{"formula": "BrCuO2Sr2", "sg": "R-3m, no. 166", "lab value": "a = 4.024, c = 28.511 Å (diffraction)", "xc": "DFT-r2SCAN", "cell parameter a [angstrom]": 4.050, "c [angstrom]": 28.37, "mass density [g cm⁻³]": 4.335, "⟨dNN⟩ [angstrom]": 2.254}
{"formula": "TaIrRhZn", "sg": "I-4m2", "xc": "DFT-r2SCAN", "cell parameter a [angstrom]": 4.102, "c [angstrom]": 6.973, "mass density [g cm⁻³]": 15.32, "⟨dNN⟩ [angstrom]": 2.692, "shortest Rh nearest-neighbour distance [angstrom]": 2.692, "longest center-to-vertex distance in the Rh coordination polyhedron [angstrom]": 2.901}
{"formula": "HgPb2Se6Sn3", "sg": "C2/m, no. 12", "case": "-1% uniaxial strain along [010]", "xc": "DFT-r2SCAN", "cell parameter a [angstrom]": 18.55, "lattice constant b [angstrom]": 4.290, "c [angstrom]": 8.781, "mass density [g cm⁻³]": 7.129, "⟨dNN⟩ [angstrom]": 2.809, "shortest Sn nearest-neighbour distance [angstrom]": 2.716}
{"formula": "wurtzite magnesium selenide", "case": "+2.25% uniaxial strain along [1-100]", "lab value": "unstrained MgSe (hexagonal, P63mc): a = 4.145, c = 6.723 Å; unstrained MgSe (phase not stated): density 4.21 g/cm³", "xc": "DFT-r2SCAN", "cell parameter a [angstrom]": 4.278, "c [angstrom]": 6.761, "mass density [g cm⁻³]": 3.252, "⟨dNN⟩ [angstrom]": 2.575, "shortest Mg nearest-neighbour distance [angstrom]": 2.575, "longest center-to-vertex distance in the Mg coordination polyhedron [angstrom]": 2.586}
{"formula": "ClPo", "sg": "C2/m, no. 12", "xc": "r2SCAN+D3(BJ)", "cell parameter a [angstrom]": 13.71, "lattice constant b [angstrom]": 4.249, "c [angstrom]": 10.36, "mass density [g cm⁻³]": 6.561, "⟨dNN⟩ [angstrom]": 2.746, "lattice angle β of the conventional cell [degrees]": 124.9}
{"formula": "NbPtGa", "sg": "F-43m", "xc": "DFT-r2SCAN", "cell parameter a [angstrom]": 6.026, "mass density [g cm⁻³]": 10.86, "⟨dNN⟩ [angstrom]": 2.609}
{"formula": "Hf4ScTi", "sg": "Amm2, no. 38", "xc": "DFT-r2SCAN", "cell parameter a [angstrom]": 4.969, "lattice constant b [angstrom]": 9.524, "c [angstrom]": 5.501, "mass density [g cm⁻³]": 10.29, "⟨dNN⟩ [angstrom]": 3.068, "shortest Hf nearest-neighbour distance [angstrom]": 3.047}
{"formula": "Ir2NiPt", "sg": "I-4m2, no. 119", "case": "+0.75% biaxial strain in the (001) plane", "xc": "DFT-r2SCAN", "cell parameter a [angstrom]": 3.815, "c [angstrom]": 7.531, "mass density [g cm⁻³]": 19.34, "⟨dNN⟩ [angstrom]": 2.680, "shortest Ni nearest-neighbour distance [angstrom]": 2.680, "longest center-to-vertex distance in the Ni coordination polyhedron [angstrom]": 2.698}
{"formula": "Hf2InNb2", "sg": "I4/mmm, no. 139", "xc": "DFT-PBEsol", "cell parameter a [angstrom]": 3.379, "c [angstrom]": 17.25, "mass density [g cm⁻³]": 11.09, "⟨dNN⟩ [angstrom]": 2.904, "In–neighbour distance averaged over the 14 closest atoms [angstrom]": 3.213}
{"formula": "Cd4S4SeZn", "sg": "R3m, no. 160", "case": "+2.4% biaxial strain in the (0001) plane", "xc": "DFT-r2SCAN", "cell parameter a [angstrom]": 4.222, "c [angstrom]": 49.63, "mass density [g cm⁻³]": 4.697, "⟨dNN⟩ [angstrom]": 2.507, "shortest Zn nearest-neighbour distance [angstrom]": 2.334, "longest center-to-vertex distance in the Zn coordination polyhedron [angstrom]": 2.539}
{"formula": "HfN3TiV", "sg": "P3m1, no. 156", "xc": "DFT-r2SCAN", "cell parameter a [angstrom]": 3.066, "c [angstrom]": 7.338, "mass density [g cm⁻³]": 8.877, "⟨dNN⟩ [angstrom]": 2.133, "shortest Hf nearest-neighbour distance [angstrom]": 2.187, "longest center-to-vertex distance in the Hf coordination polyhedron [angstrom]": 2.214}
{"formula": "Ca3Cd2Cu2As4", "sg": "P-3m1", "case": "-1.5% biaxial strain in the (11-20) plane", "xc": "DFT-r2SCAN", "cell parameter a [angstrom]": 4.224, "c [angstrom]": 14.92, "mass density [g cm⁻³]": 5.498, "⟨dNN⟩ [angstrom]": 2.664, "shortest Cd nearest-neighbour distance [angstrom]": 2.638, "longest center-to-vertex distance in the Cd coordination polyhedron [angstrom]": 3.103}
{"formula": "NaBaSF", "sg": "P4/nmm", "xc": "DFT-r2SCAN", "cell parameter a [angstrom]": 4.317, "c [angstrom]": 9.683, "mass density [g cm⁻³]": 3.889, "⟨dNN⟩ [angstrom]": 2.701}
{"formula": "MgPb3S5Sn", "sg": "R3m, no. 160", "xc": "DFT-r2SCAN", "cell parameter a [angstrom]": 4.080, "c [angstrom]": 50.81, "mass density [g cm⁻³]": 6.290, "⟨dNN⟩ [angstrom]": 2.867, "shortest Pb nearest-neighbour distance [angstrom]": 2.953, "longest center-to-vertex distance in the Pb coordination polyhedron [angstrom]": 2.991}
{"formula": "barium thioaluminate (BaAl2S4)", "sg": "I422, no. 97", "xc": "DFT-HSE06", "cell parameter a [angstrom]": 7.821, "c [angstrom]": 5.900, "mass density [g cm⁻³]": 2.941, "⟨dNN⟩ [angstrom]": 2.408}
{"formula": "Co2FeSb", "sg": "I4/mmm, no. 139", "case": "-1% biaxial strain in the (001) plane", "xc": "DFT-PBEsol", "cell parameter a [angstrom]": 3.853, "c [angstrom]": 6.762, "mass density [g cm⁻³]": 9.774, "⟨dNN⟩ [angstrom]": 2.563, "shortest Fe nearest-neighbour distance [angstrom]": 2.563, "longest center-to-vertex distance in the Fe coordination polyhedron [angstrom]": 2.725}
{"formula": "chalcostibite CuSbS2", "sg": "Pnma", "lab value": "a = 6.021, b = 3.802, c = 14.501 Å (orthorhombic chalcostibite, powder XRD, on the paper's own axes), density 4.98 g/cm³ (orthorhombic)", "xc": "DFT-r2SCAN", "cell parameter a [angstrom]": 6.083, "lattice constant b [angstrom]": 3.791, "c [angstrom]": 14.56, "mass density [g cm⁻³]": 4.933, "⟨dNN⟩ [angstrom]": 2.328}
{"formula": "RuAl2", "sg": "Fddd", "case": "-2% biaxial strain in the (001) plane", "lab value": "RuAl2 (Fddd): a = 4.716, b = 8.011, c = 8.788 Å (powder, X-ray Rietveld refinement, on the paper's own axes); unstrained RuAl2 (Fddd): density 6.206 g/cm³ (X-ray)", "xc": "DFT-r2SCAN", "cell parameter a [angstrom]": 4.612, "lattice constant b [angstrom]": 7.820, "c [angstrom]": 8.870, "mass density [g cm⁻³]": 6.438, "⟨dNN⟩ [angstrom]": 2.577, "shortest Ru nearest-neighbour distance [angstrom]": 2.577}
{"formula": "CsRb2VO4", "sg": "I-42m", "case": "at 2.5 GPa", "xc": "DFT-r2SCAN", "cell parameter a [angstrom]": 6.623, "c [angstrom]": 7.463, "mass density [g cm⁻³]": 4.249, "⟨dNN⟩ [angstrom]": 2.127, "average distance from the Cs site to its 4 nearest neighbors [angstrom]": 3.103}
{"formula": "Co4Mg3Si4", "sg": "I-43m, no. 217", "xc": "DFT-r2SCAN", "cell parameter a [angstrom]": 6.839, "mass density [g cm⁻³]": 4.371, "⟨dNN⟩ [angstrom]": 2.316}
{"formula": "InNi3Sn2", "sg": "P6/mmm, no. 191", "xc": "DFT-r2SCAN", "cell parameter a [angstrom]": 5.277, "c [angstrom]": 4.230, "mass density [g cm⁻³]": 8.601, "⟨dNN⟩ [angstrom]": 2.612, "shortest Sn nearest-neighbour distance [angstrom]": 2.606, "longest center-to-vertex distance in the Sn coordination polyhedron [angstrom]": 2.606}
{"formula": "modified-fluorite ruthenium(IV) oxide", "lab value": "a = 4.859 Å (time-of-flight neutron powder diffraction); RuO2 (tetragonal, P42/mnm): density 6970 kg/m³, or 6.97 g/cm³ (298 K)", "xc": "DFT-r2SCAN", "cell parameter a [angstrom]": 4.838, "mass density [g cm⁻³]": 7.805, "⟨dNN⟩ [angstrom]": 1.981}
{"formula": "Mg4PbSeTe4", "sg": "I4/mmm, no. 139", "case": "at 2 GPa", "xc": "DFT-r2SCAN", "cell parameter a [angstrom]": 4.196, "c [angstrom]": 29.58, "mass density [g cm⁻³]": 5.700, "⟨dNN⟩ [angstrom]": 2.892, "shortest Pb nearest-neighbour distance [angstrom]": 2.967, "longest center-to-vertex distance in the Pb coordination polyhedron [angstrom]": 3.101}
{"formula": "MnFe5", "sg": "F-43m", "case": "at 5 GPa", "xc": "DFT-r2SCAN", "cell parameter a [angstrom]": 6.587, "mass density [g cm⁻³]": 7.767, "⟨dNN⟩ [angstrom]": 2.460, "average distance from the Mn site to its 16 nearest neighbors [angstrom]": 2.761}
{"formula": "C3Si2W", "sg": "Imm2, no. 44", "case": "+1.5% uniaxial strain along [001]", "xc": "DFT-r2SCAN", "cell parameter a [angstrom]": 3.024, "lattice constant b [angstrom]": 9.551, "c [angstrom]": 4.682, "mass density [g cm⁻³]": 6.779, "⟨dNN⟩ [angstrom]": 1.907, "shortest Si nearest-neighbour distance [angstrom]": 1.879}
{"formula": "BiGaO2S", "sg": "P4mm, no. 99", "xc": "DFT-r2SCAN", "cell parameter a [angstrom]": 3.780, "c [angstrom]": 5.647, "mass density [g cm⁻³]": 7.053, "⟨dNN⟩ [angstrom]": 2.119}
{"formula": "ordered Ga2Te1.5Se1.5", "sg": "P1, no. 1", "xc": "DFT-r2SCAN", "cell parameter a [angstrom]": 7.020, "lattice constant b [angstrom]": 7.044, "c [angstrom]": 7.056, "mass density [g cm⁻³]": 5.155, "⟨dNN⟩ [angstrom]": 2.455, "shortest Ga nearest-neighbour distance [angstrom]": 2.347}
{"formula": "BeHgMg2Te6Zn2", "sg": "C2, no. 5", "xc": "DFT-r2SCAN", "cell parameter a [angstrom]": 6.220, "lattice constant b [angstrom]": 18.68, "c [angstrom]": 6.227, "mass density [g cm⁻³]": 5.299, "⟨dNN⟩ [angstrom]": 2.619, "lattice angle β of the conventional cell [degrees]": 90.10}
{"formula": "Au2C2N2OS", "sg": "Pm, no. 6", "case": "+2% biaxial strain in the (001) plane", "xc": "HSE06+D3", "cell parameter a [angstrom]": 3.692, "lattice constant b [angstrom]": 6.586, "c [angstrom]": 6.455, "mass density [g cm⁻³]": 5.252, "⟨dNN⟩ [angstrom]": 1.447, "shortest S nearest-neighbour distance [angstrom]": 1.555}
{"formula": "W2TiSi2C5", "sg": "R3m", "case": "+2% uniaxial strain along [0001]", "xc": "DFT-r2SCAN", "cell parameter a [angstrom]": 3.134, "c [angstrom]": 42.33, "mass density [g cm⁻³]": 7.356, "⟨dNN⟩ [angstrom]": 1.955, "shortest Ti nearest-neighbour distance [angstrom]": 1.987, "longest center-to-vertex distance in the Ti coordination polyhedron [angstrom]": 2.169}
{"formula": "HfMoS3Te", "sg": "P3m1", "case": "-0.8% biaxial strain in the (0001) plane", "xc": "r2SCAN+rVV10", "cell parameter a [angstrom]": 3.418, "c [angstrom]": 12.72, "mass density [g cm⁻³]": 6.431, "⟨dNN⟩ [angstrom]": 2.529, "shortest S nearest-neighbour distance [angstrom]": 2.435, "longest center-to-vertex distance in the S coordination polyhedron [angstrom]": 2.537}
{"formula": "Cu2GeSe3", "sg": "Cc", "lab value": "a = 6.77, b = 11.862, c = 6.771 Å (single crystal, 293 K, single-crystal X-ray diffraction, on the paper's own axes); Cu2GeSe3 (tetragonal): density 5.57 g/cm³ (300 K)", "xc": "DFT-r2SCAN", "cell parameter a [angstrom]": 6.784, "lattice constant b [angstrom]": 11.82, "c [angstrom]": 6.827, "mass density [g cm⁻³]": 5.609, "⟨dNN⟩ [angstrom]": 2.385, "lattice angle β of the conventional cell [degrees]": 109.2}